1. NaRe₂O₆ in P4/mmm, tetragonal: DFT-r2SCAN magnetic moment 0.00 μB per atom
2. palladium(II) selenide in P4₂/m, tetragonal: r2SCAN+rVV10 formation energy -0.38 eV per atom
3. K₄GeSe₄ in P2₁, monoclinic: DFT-HSE06 theoretical band gap 2.83 eV; vs observed: K4GeSe4 (cubic): band gap = 2.46 eV
4. HgTeSe₂ in C2/m, monoclinic: DFT-HSE06 theoretical band gap 0.94 eV
5. Bi7Ge8NbTe20 in Cm: r2SCAN+rVV10 (remark: the magnetic order is undecided) magnetic moment 0.06 μB per atom
6. ScAgSn₂ in P4/mmm, tetragonal: DFT-r2SCAN formation energy -0.32 eV per atom
7. CeIr₂B in P6₂22, hexagonal: DFT-r2SCAN (remark: the magnetic order is undecided) largest atomic moment 0.40 μB, magnetisation 0.07 T, size of the spin polarisation at Fermi level 50 %, lead of parallel spins over the best other order 2 meV per magnetic atom
8. Pb₁₅Zr₁₆WO₄₈ in P1, triclinic: DFT-r2SCAN formation energy -2.66 eV per atom
9. Zr4CuAl in P4/mmm: DFT-r2SCAN magnetic moment 0.00 μB per atom
10. fcc platinum(331) surface: r2SCAN+rVV10 surface energy 2.35 J/m²; vs observed: Pt (Fm-3m): mean surface energy = 2.28 J/m² (at the melting point)
11. perovskite samarium scandate: DFT-r2SCAN (remark: 4f levels left out) theoretical band gap 4.98 eV; vs observed: SmScO3 (Pnma): band gap = 5.55 eV (film, ellipsometry)
12. MnCo₅Al₄(110) surface in P4/mmm, tetragonal, slab: large: RPBE adsorption energy of O by RPBE -0.59 eV
13. BaMnB₂O₅ in P2₁/c, monoclinic, neutral O vacancy defect (v_O): DFT-r2SCAN change of the net moment by a vacancy 0.00 μB
14. Th₄Ru₇Ge₆ in Im3̄m, cubic: DFT-r2SCAN formation energy -0.74 eV per atom
15. Cu₇PdP₈N₁₆ in I4̄, tetragonal: B3LYP theoretical band gap 2.49 eV
16. trirutile magnesium bismuthate: r2SCANh magnetic moment 0.00 μB per atom